Y6As5S [C2/m, No. 12], +2% (001) biaxial strain | LDA | computed VBM–CBM gap: 0.00 eV
C6H13ClN2 [Cmc21] | rev-vdW-DF2 | computed VBM–CBM gap: 5.10 eV
Ti3Cu4 [I4/mmm, No. 139] | LAK | computed VBM–CBM gap: 0.00 eV
SrMnAs [P4/nmm, No. 129], at a pressure of 4.5 GPa | LDA | computed VBM–CBM gap: 0.00 eV
ZnAl2B6 [P6/mmm, No. 191], P6/mmm ordering, 42% unlike pairs | HSE06 | computed VBM–CBM gap: 0.00 eV
Zr2TiSn2Se10 [P3m1, No. 156], -2.4% uniaxial strain parallel to [1-100] | HSE06+D3 | computed VBM–CBM gap: 0.66 eV
Zn2Cd2SSe3 [P-421m] | HSE06 | computed VBM–CBM gap: 1.97 eV
TiZrSnS6 [R-3], R-3 order with 100% unlike pairs | rev-vdW-DF2 | computed VBM–CBM gap: 0.19 eV
HfZrW2Si4 [Pmmm, No. 47] | HSE06 | computed VBM–CBM gap: 0.00 eV
NiZnC4N4 [P4_2/mcm, No. 132], at a pressure of 3 GPa | mBEEF | computed VBM–CBM gap: 3.47 eV
ErTi2Ga4 [I4/mmm, No. 139] | r2SCAN | computed VBM–CBM gap: 0.00 eV
Cd2ZnSe3 [P3m1, No. 156], in the Cd2ZnS3 lattice | revPBE0 | computed VBM–CBM gap: 2.71 eV; vs measured: unstrained Cd2ZnSe3 (alloy, P63mc): band gap 1.99 eV (295 K, photoluminescence)
ZrTiFe2Ir2Al2 [P-4m2, No. 115] | HSE06 | computed VBM–CBM gap: 1.64 eV
Ag5In2 [Cccm] | WC | computed VBM–CBM gap: 0.00 eV
Si7Ge2Sn5 [R3m, No. 160], at a pressure of 1 GPa | HSE06 | computed VBM–CBM gap: 0.45 eV
Ni5Cu3In4 [P3m1, No. 156], in the Ni5Ag3In4 lattice | LDA | computed VBM–CBM gap: 0.00 eV